| Formula | Symmetry | Case | Theory | Remark | IP [eV] | measured |
|---|---|---|---|---|---|---|
| (11-20)-oriented AlN surface | - | 7.8 Å film | r2SCAN | - | 5.9 | AlN (P63mc): ionisation energy = 9.5 eV (air-exposed epitaxial film, unchanged after sputter and anneal, synchrotron ARUPS) |
| 2H-SnS2 | - | nanosheet, 4 layers | LAK | - | 7.1 | SnS2 (P-3m1): ionisation energy = 6.54 eV |
| LiInS2 | R3m | (11-20) surface, 5.6 Å film | PBEsol | - | 5.9 | - |
| α-MoO3 | - | nanosheet, 1 layer | PBE | - | 8.1 | MoO3 (Pnma): ionisation energy = 9.5 eV |
| (010)-oriented InGa2P3 surface | Imm2, orthorhombic | 17.7 Å film | PBEsol | - | 5.3 | - |
| MgZn3O4 | Cm | (010) surface, 4.9 Å film | HSE06@PBE | - | 7.3 | - |
| (100)-oriented α-PbO2-type TiO2 surface | - | 9.1 Å film | revTPSS | - | 7.8 | TiO2 (anatase, I41/amd): ionisation energy = 7.3 eV (valence band maximum relative to vacuum) |
| Al2PAs | R3m | (11-20) surface, 9.9 Å film | PBEsol | - | 5.5 | - |
| Ge3Sb6Se2STe9 | - | nanosheet | revTPSS | doubtful | 4.9 | - |
| GeSSe | P3m1, trigonal | nanosheet, 3 layers | r²SCAN+D3(BJ) | doubtful | 6.3 | - |
| Ga2O3 | - | (0001) slab, about 9 Å thick, with Al for the outermost Ga | PBEsol | - | 6.9 | - |
| Sb2SeTe2 | R3m, rhombohedral | nanosheet, 3 layers | r²SCAN+D3(BJ) | doubtful | 5.5 | - |
| (010)-oriented double perovskite LiLa2TaO6 surface | - | 8.6 Å film | PBEsol | - | 5.5 | - |
| SnPbO2 | P4/nmm | sheet, 3 layers | HSE06@PBE | doubtful | 3.9 | - |
| CsBiF6 | - | (11-20) slab, about 8 Å thick | PBEsol | - | 9.7 | - |
| InGa2P2As | Imm2 | (100) surface, 8.1 Å film | BLYP | - | 4.7 | - |
| InGaSe2 | P-3m1 | sheet, 2 layers | PBEsol+D3(BJ) | - | 5.7 | - |
| (10-10)-oriented NiAs-type MgTe surface | P63/mmc, hexagonal | 18.3 Å film | AM05 | - | 5.6 | - |
| wurtzite GeC | P63mc | (10-10) surface, 8.4 Å film, hydrogen-capped | HSE06@PBE | - | 5.0 | - |
| (0001)-oriented SnO2 surface | P3221, trigonal | 10.4 Å film | MS2 | - | 7.5 | SnO2 (rutile, P42/mnm): ionisation energy = 8.5 eV |
| (110)-oriented chalcopyrite MgSiN2 surface | I-42d, tetragonal | 4.9 Å film | HSE06@PBE | - | 5.9 | - |
| MoSSe | Cm, monoclinic | nanosheet, 1 layer | PBE+D3(BJ) | - | 5.5 | - |
| CdHgSeTe | R3m | (11-20) surface, 4.6 Å film | PW91 | - | 5.4 | - |
| corundum-type In2O3 | R-3c | (0001) surface, 4.8 Å film | PBEsol+D3 | - | 5.8 | In2O3 (Ia-3): ionisation energy = 8.15 eV |